Task: estimate the HSE06, on the structure from r2SCAN result for MgO (Fm-3m).
Answer: electronic permittivity in HSE06 2.97
Experiment gives MgO (Fm-3m) an electronic permittivity of 2.95 (square of refractive index).

Task: estimate the PBEsol result for ScTiAs (P4/nmm) (wavelength: 633, thickness: 10).
Answer: least plasma energy over polarisations 2.19 eV, ratio of the second-greatest to the greatest of the three principal plasma energies 1, reflectance at 633 nm 46 %, plasmonic quality −ε1/ε2 at 633 nm 0.00, lightness L* 72 and redness a* 4

Q: What does r2SCAN give for AgIn2AsSe2(001) (I-4m2)?
A: The surface energy is 0.21 J/m².

Q: What does r2SCAN, from the optical spectrum give for Sc4GeS2 (Pnma)?
A: The plasma energy of the free electrons is 1.56 eV.

Q: What does Meep, on r2SCAN give for Ti4O3N (Pm-3m)?
A: The wire-grid extinction ratio at 248 nm is 4.0 dB and the wire-grid transmittance at 248 nm is 69 %.

Task: estimate the linear response in r2SCAN result for L12 MgAg3 (Pm-3m).
Answer: electron-phonon coupling λ 0.20

Q: What does r2SCAN+rVV10 give for TlZrF5 (P2_1/c)?
A: The shear modulus is 21 GPa and the Young's modulus is 56 GPa.

Task: estimate the PBEsol result for DyLu2Co9 (R-3m) (remark: 4f moments left out).
Answer: net moment 0.88 μB per atom

Task: estimate the HSE06 result for ordered Bi2Te2.5Se0.5 (R-3m).
Answer: theoretical band gap 0.71 eV

Task: estimate the r2SCAN result for Ca3TeO6 (R-3).
Answer: lattice thermal conductivity along a at 300 K by the Boltzmann equation in r2SCAN 9.14 W/(m K), lattice thermal conductivity along b at 300 K by the Boltzmann equation in r2SCAN 9.14 W/(m K), lattice thermal conductivity along c at 300 K by the Boltzmann equation in r2SCAN 8.50 W/(m K), free path beyond which half of the heat is carried at 300 K by the Boltzmann equation in r2SCAN 61.5 nm, mean lattice thermal conductivity with one isotope of each element at 300 K by the Boltzmann equation in r2SCAN 9.00 W/(m K) and share of the heat-carrying phonons' scattering that is by four-phonon collisions at 300 K by the Boltzmann equation in r2SCAN 2.8 %

Q: What does r2SCAN give for Zr2PTe (R3m)?
A: The root-mean-square Fermi velocity is 5.73 10⁵ m/s, the plasma frequency along a is 4.51 eV, the plasma frequency along b is 4.51 eV and the plasma frequency along c is 4.57 eV.

Task: estimate the r2SCAN result for gallium arsenide.
Answer: volume 22.8 Å³ per atom
When GaAs (F-43m) is measured, the volume is 22.59 Å³/atom (diffraction).

Q: What does HSE06 give for Ba3SeO6 (C2/m)?
A: The theoretical least direct gap is 4.62 eV.

Task: estimate the r2SCAN result for Pd5BiSe2 (I4/mmm).
Answer: energy of formation -0.28 eV per atom

Task: estimate the r2SCAN result for La4Ir2Se (R-3m) (remark: only rough, in a semimetal).
Answer: ratio of the second-greatest to the greatest of the three principal plasma energies 1

Q: What does PBEsol give for Y4Bi3Te (I4/mmm)?
A: The shear modulus is 35 GPa and the Young's modulus is 89 GPa.

Q: What does r2SCAN give for CaPt5 (P6/mmm)?
A: The energy of formation is -0.59 eV per atom.

Q: What does r2SCAN+rVV10 give for In3AsP2 (Imm2)?
A: The shear modulus is 32 GPa and the Young's modulus is 83 GPa.

Task: estimate the r2SCAN+rVV10 result for Bi3MgO6 (R-3).
Answer: volume 14.9 Å³ per atom

Q: What does r2SCANh give for ZnBeTe2 (P-4m2)?
A: The theoretical least direct gap is 2.95 eV, the theoretical band gap with spin-orbit coupling is 2.29 eV, the density is 5.37 g/cm³ and the energy above competing phases is 21 meV/atom.

Task: estimate the r2SCAN result for a (331) slab of diamond (carbon).
Answer: surface energy 5.20 J/m²
As measured, C (diamond, Fd-3m) has a surface energy of 5 J/m² (freshly cleaved, rounded value).

Task: estimate the strained cells' levels (r2SCAN, without spin-orbit coupling) result for CaAg2S2 (P-3m1).
Answer: electrons' deformation potential 2.8 eV

Task: estimate the r2SCAN result for Fe7Ni5 (Cmmm).
Answer: bulk modulus 187 GPa

Task: estimate the r2SCAN+rVV10 result for InSnS3(21-30) (P-31m).
Answer: surface energy 0.33 J/m²